First-principles data

Calculations on ZrTi3O8 (Cmmm) with DFT (LDA) yield a computed smallest direct gap of 2.098 eV. With HSE06@PBE, we obtain for Zr2Sn2S7Se (#156) (pressurized to 1 GPa) a computed smallest direct gap of 2.152 eV. Calculations on LaCrO2S (#123) with DFT-PBE (remark: not the ground state) yield a volumetric mass density of 5.744 g cm⁻³, a nearest-neighbor distance averaged over all atoms of 2.230 Å, a lattice parameter a of 4.019 Å, a length of lattice vector c of 4.564 Å and a mean distance d_avg of the 4 nearest atoms from the Cr site of 2.009 Å. With DFT-PBE, we obtain for Ni3AgCu2Sn2 (#65) an atomic volume of 14.5 A^3/atom. With rigid-ion Morse (force field), we obtain for Ba2SrTi3O9 (#25) (under uniaxial strain of +2% in the [010] direction) (remark: doubtful) a lowest Γ-point phonon frequency excluding acoustic modes (imaginary reported as negative) of 100.1 1/cm. With PBE+U, we obtain for CsK2Cr2F9 (P-62c) a net spin moment of 0.00 μB per atom. Calculations on AuCoAs (#189) (pressurized to 5 GPa) with DFT-PBEsol yield a net spin moment of 0.28 μB per atom. With PET-MAD-S 1.6 (machine-learned potential), we obtain for LaYAl2O6 (I-42m) (-1.2% uniaxial strain along [100]) an energy difference ΔE with respect to the unstrained lattice of 1.549 meV atom⁻¹ and a σ (uniaxial, tension positive) of -3.942 GPa. With PW91, we obtain for L12 PtFe3 (#221) a computed bandgap of 0.00 eV. Experimentally, unstrained AlCu (η, C2/m) has a density of 5.31 g/cm³. With DFT-PBE, we obtain for eta2-AlCu ((100) in-plane biaxial strain of -1.2%) a lattice parameter a of 12.11 Å, a lattice constant b of 4.052 Å, a length of lattice vector c of 6.843 Å, a volumetric mass density of 5.412 g cm⁻³, a nearest-neighbor distance averaged over all atoms of 2.462 Å and a shortest bond length from Al to its first coordination sphere of 2.413 Å. With PET-OMat-S (machine-learned potential), we obtain for Cs2InScBrCl5 (#107) (remark: without LO-TO splitting) a highest-frequency Γ mode without LO–TO splitting of 267 1/cm. With PBE+SOC, we obtain for a nanosheet of LiBr (ε_biax = +0.8% in plane) a computed bandgap of 5.26 eV. Measurements on MnTiO3 (R-3) find an ordered moment of 4.6 μB (for Mn, neutron diffraction). Calculations on pyrophanite (MnTiO3) (R-3) with mBJ (remark: not the ground state) yield a largest local spin magnetic moment μ_spin of 4.479 μB. Calculations on In7P6As (#44) (under uniaxial strain of -0.5% in the [001] direction) with GFN1-xTB (tight binding) yield an energy difference ΔE with respect to the unstrained lattice of 0.093 meV atom⁻¹ and a σ (uniaxial, tension positive) of -0.219 GPa. With DFT-PBEsol, we obtain for CoNi4Cu5 (#187) a spin polarisation in the vicinity of the Fermi level of -24.35 % and a largest local spin magnetic moment μ_spin of 1.601 μB. In the lab, GaP (P63mc) shows a band gap of 2.19 eV (nanostructure, film, 10 K, photoluminescence excitation). With DFT-r2SCAN, we obtain for 2H-GaP a computed smallest direct gap of 1.807 eV. Calculations on TiNb2TaO8 (#6) with DFT-r2SCAN yield an atomic volume of 11.5 A^3/atom. Calculations on CuCrO2 (#12) (pressurized to 5 GPa) with DFT-PBEsol yield a lattice parameter a of 4.817 Å, a lattice constant b of 2.919 Å, a length of lattice vector c of 5.957 Å, a volumetric mass density of 6.040 g cm⁻³, a nearest-neighbor distance averaged over all atoms of 1.861 Å and a shortest bond length from Cu to its first coordination sphere of 1.829 Å. With DFT (LDA), we obtain for Ge3Si (P-3m1) (+1% biaxial strain in the (11-20) plane) an energy difference ΔE with respect to the unstrained lattice of 2.279 meV atom⁻¹ and an avg. in-plane stress (+ = tension) of 1.752 GPa. Calculations on Nb with RPBE yield a DOS within ~0.2 eV of EF of 1.566 states/eV per atom and a ⟨vF⟩ of 5.427 10⁵ m/s. Calculations on Ga2TeSe (P-6m2) (P-6m2 order with 35% unlike pairs) with PET-OMAD-S+D3(BJ) (machine-learned potential) yield an atomic volume of 25.3 A^3/atom. Calculations on costibite CoSbS with LDA (VWN) yield a DOS within ~0.2 eV of EF of 0.190 states/eV per atom. With PBE+D3(BJ), we obtain for WMo2VS8 (P3m1) a lattice parameter a of 3.149 Å, a length of lattice vector c of 23.89 Å, a volumetric mass density of 5.529 g cm⁻³, a nearest-neighbor distance averaged over all atoms of 2.388 Å, a shortest bond length from V to its first coordination sphere of 2.347 Å and a longest V–neighbour distance in the first coordination sphere of 2.348 Å. With DFT-HSE06, we obtain for BaSr2Zr3O9 (#164) a computed bandgap of 4.75 eV.